| Compound | Symmetry | Case | Theory | Remark | Result | experiment |
|---|---|---|---|---|---|---|
| monoclinic La<sub>2</sub>O<sub>3</sub> | C2/m, No. 12 | with -4.5% equibiaxial strain applied parallel to (11-20) | PBEsol+D3(BJ) | - | theoretical largest gap near E<sub>F</sub> 3.500 eV; theoretical gap between the highest occupied and lowest unoccupied levels 3.500 eV | unstrained La2O3 (P-3m1): band gap = 6.0 eV (indirect, approximate) |
| trigonal MoSSe | P-3m1, No. 164 | Cr on the Mo site, 1 in every 8, with -3% equibiaxial strain parallel to (0001) in the ordered crystal's frame | optB88-vdW | doubtful | theoretical largest gap near E<sub>F</sub> 0.647 eV; theoretical gap between the highest occupied and lowest unoccupied levels 0.647 eV | MoSSe (P3m1): optical gap = 1.68 eV (film, 1 layer, photoluminescence) |
| stishovite (SiO<sub>2</sub>) | - | N on the O site, 1 out of 16 | HSE06@PBE | - | theoretical largest gap near E<sub>F</sub> 4.486 eV; theoretical gap between the highest occupied and lowest unoccupied levels 2.796 eV; cell spin magnetic moment 1 μ_B; largest on-site spin moment 0.288 μ_B | undoped SiO2 (P42/mnm): optical gap = 8.75 eV (single crystal, 290 K, optical absorption threshold) |
| monoclinic Ga<sub>2</sub>PAs | Cm, No. 8 | Se on the As site, -0.75% (11-20) biaxial strain ({110} of the parent cubic lattice), 11.1% Se-doped | DFT-PBEsol | - | theoretical largest gap near E<sub>F</sub> 0.988 eV; theoretical gap between the highest occupied and lowest unoccupied levels 0.000 eV | undoped Ga2PAs (alloy, F-43m): band gap = 2.0 eV (300 K) |
| monoclinic GeSi<sub>2</sub>O<sub>6</sub> | C2, No. 5 | N on the O site (site 3 of 3), dopant: N, 2.78% | DFT-PBE | - | theoretical largest gap near E<sub>F</sub> 2.822 eV; theoretical gap between the highest occupied and lowest unoccupied levels 1.090 eV | - |
| 2H-MoTe2 | P63/mmc | W substituting for Mo, under +2% of biaxial strain in the (0001) plane, 1 in 8 | HSE06@PBE | - | theoretical largest gap near E<sub>F</sub> 1.014 eV; theoretical gap between the highest occupied and lowest unoccupied levels 1.014 eV | undoped MoTe2 (2H hexagonal, P63/mmc): band gap = 0.83 eV |
| monoclinic W<sub>4</sub>S<sub>7</sub>Se | Pm, No. 6 | - | PBE0@PBE | - | theoretical largest gap near E<sub>F</sub> 2.027 eV; theoretical gap between the highest occupied and lowest unoccupied levels 2.027 eV | - |
| hexagonal WSeS | P-6m2, No. 187 | - | PBE+D3(BJ) | - | theoretical largest gap near E<sub>F</sub> 0.593 eV; theoretical gap between the highest occupied and lowest unoccupied levels 0.593 eV | WSeS (P3m1): optical gap = 1.84 eV (film, 1 layer, photoluminescence band centre) |
| zinc-blende GaN | - | - | RPBE | - | theoretical largest gap near E<sub>F</sub> 1.680 eV; theoretical gap between the highest occupied and lowest unoccupied levels 1.680 eV | band gap = 3.3 eV (zincblende, 0 K) |
| cubic Ca<sub>3</sub>PI<sub>3</sub> | I4<sub>1</sub>32, No. 214 | neutral Cu interstitial, 28-atom host supercell | BLYP | - | theoretical largest gap near E<sub>F</sub> 1.823 eV; theoretical gap between the highest occupied and lowest unoccupied levels 0.000 eV | - |
| trigonal HfSn<sub>2</sub>S<sub>5</sub>Se | P3m1, No. 156 | neutral S-on-Se antisite defect, 36-atom host supercell | optB88-vdW | - | theoretical largest gap near E<sub>F</sub> 0.903 eV; theoretical gap between the highest occupied and lowest unoccupied levels 0.903 eV | - |
| Mo<sub>4</sub>Se<sub>7</sub>S | - | two-dimensional crystal | GFN1-xTB (tight binding) | - | theoretical largest gap near E<sub>F</sub> 1.295 eV; theoretical gap between the highest occupied and lowest unoccupied levels 1.295 eV | - |
| monoclinic Sc<sub>3</sub>Al<sub>2</sub>N<sub>5</sub> | C2/m, No. 12 | neutral missing N atom (next to 1 Al and 5 Sc), 30-atom host supercell | DFT-PBE | - | theoretical largest gap near E<sub>F</sub> 0.274 eV; theoretical gap between the highest occupied and lowest unoccupied levels 0.000 eV | - |
| trigonal WMoSe<sub>4</sub> | P-3m1, No. 164 | Bi on the Se site (site 2 of 4), 1 out of 24 | PBE+D3(BJ) | doubtful | theoretical largest gap near E<sub>F</sub> 0.458 eV | Mo0.5W0.5Se2 (monolayer, P63/mmc): optical gap = 1.65 eV (monolayer, 12 K, photoluminescence) |
| rutile SnO2 | P42/mnm | neutral Sn vacancy, 24-atom cell | DFT-PBEsol | - | theoretical largest gap near E<sub>F</sub> 1.161 eV; theoretical gap between the highest occupied and lowest unoccupied levels 0.000 eV | undoped SnO2 (rutile, P42/mnm): band gap = 3.54 eV (298 K, direct) |
| rhombohedral BiSb<sub>3</sub>SeTe<sub>5</sub> | R3m, No. 160 | P on the Se site, 1 out of 4 | r²SCAN+D3(BJ) | - | theoretical largest gap near E<sub>F</sub> 0.470 eV; theoretical gap between the highest occupied and lowest unoccupied levels 0.000 eV | - |
| tetragonal Sn<sub>2</sub>SiGeC<sub>4</sub> | P-4m2, No. 115 | neutral Sn-on-Si antisite defect, 32-atom host supercell | HSE06@PBE | - | theoretical largest gap near E<sub>F</sub> 2.089 eV; theoretical gap between the highest occupied and lowest unoccupied levels 2.089 eV | - |
| cotunnite-type CaH2 | Pnma | Sc substituting for Ca, 1 in 8 | optB86b-vdW | - | theoretical largest gap near E<sub>F</sub> 2.759 eV; theoretical gap between the highest occupied and lowest unoccupied levels 0.000 eV | - |
| trigonal CdZn<sub>2</sub>O<sub>3</sub> | P3m1, No. 156 | - | HSE06+D3(BJ) | - | theoretical largest gap near E<sub>F</sub> 1.519 eV; theoretical gap between the highest occupied and lowest unoccupied levels 1.519 eV | - |
| Ga2AlAs3 | P21 | neutral Ga vacancy (site 1 of 2), 24-atom cell | DFT (r2SCAN) | - | theoretical largest gap near E<sub>F</sub> 1.072 eV; theoretical gap between the highest occupied and lowest unoccupied levels 0.000 eV | - |
| K3SbTe4 | I-43m | - | B3LYP | doubtful | theoretical largest gap near E<sub>F</sub> 1.488 eV | - |
| rhombohedral ScAlSb<sub>2</sub> | R3m, No. 160 | - | DFT-PBE | - | theoretical largest gap near E<sub>F</sub> 0.840 eV; theoretical gap between the highest occupied and lowest unoccupied levels 0.840 eV | - |
| rhombohedral Mg<sub>3</sub>Zn<sub>3</sub>Se<sub>5</sub>O | R3, No. 146 | neutral missing Se atom (site 2 of 3), 24-atom host supercell | HSEsol | doubtful | theoretical largest gap near E<sub>F</sub> 2.445 eV | - |
| rhombohedral GeBiSbSe<sub>4</sub> | R3m, No. 160 | neutral missing Se atom (next to 3 Sb), 28-atom host supercell | DFT (LDA) | - | theoretical largest gap near E<sub>F</sub> 0.349 eV; theoretical gap between the highest occupied and lowest unoccupied levels 0.349 eV | - |
| B3 ZnO | - | N on the O site, dopant: N, 3.7% | PBEsol+D3 | - | theoretical largest gap near E<sub>F</sub> 0.401 eV; theoretical gap between the highest occupied and lowest unoccupied levels 0.000 eV | undoped ZnO (zinc blende, F-43m): band gap = 3.27 eV |
| ferroelectric LiTaO3 | R3c | neutral O vacancy, 40-atom cell | DFT-PBE | - | theoretical largest gap near E<sub>F</sub> 2.963 eV; theoretical gap between the highest occupied and lowest unoccupied levels 0.482 eV | undoped LiTaO3 (R3c): band gap = 4.71 eV (UV absorption edge) |
| monoclinic Mg<sub>6</sub>O<sub>5</sub>S | P2/m, No. 10 | - | PBE+D3 | - | theoretical largest gap near E<sub>F</sub> 1.898 eV; theoretical gap between the highest occupied and lowest unoccupied levels 1.898 eV | - |
| monoclinic BaTe<sub>2</sub>O<sub>6</sub> | P2<sub>1</sub>/m, No. 11 | La on the Ba site, 1 out of 4 | DFT-PBEsol | doubtful: it relaxed to a cell whose proportions differ from the given one's by over 8% | theoretical largest gap near E<sub>F</sub> 1.546 eV; theoretical gap between the highest occupied and lowest unoccupied levels 0.000 eV | - |
| orthorhombic ScHO<sub>2</sub> | Cmc2<sub>1</sub>, No. 36 | - | B3LYP | - | theoretical largest gap near E<sub>F</sub> 6.524 eV; theoretical gap between the highest occupied and lowest unoccupied levels 6.524 eV | - |
| tetragonal GeSe<sub>2</sub> | I-42d, No. 122 | neutral O interstitial, 24-atom host supercell | DFT-PBE | - | theoretical largest gap near E<sub>F</sub> 1.479 eV; theoretical gap between the highest occupied and lowest unoccupied levels 1.479 eV | undoped GeSe2 (amorphous, glass): optical gap = 2.24 eV (approximate) |
| triclinic Zn<sub>6</sub>SSe<sub>5</sub> | P1, No. 1 | neutral S-on-Zn antisite defect (site 3 of 6), 24-atom host supercell | HSE06@PBE | - | theoretical largest gap near E<sub>F</sub> 1.440 eV; theoretical gap between the highest occupied and lowest unoccupied levels 1.440 eV | - |
| rhombohedral Mg<sub>2</sub>SnSiO<sub>6</sub> | R3, No. 146 | - | PBE+D3(BJ) | - | theoretical largest gap near E<sub>F</sub> 3.628 eV; theoretical gap between the highest occupied and lowest unoccupied levels 3.628 eV | - |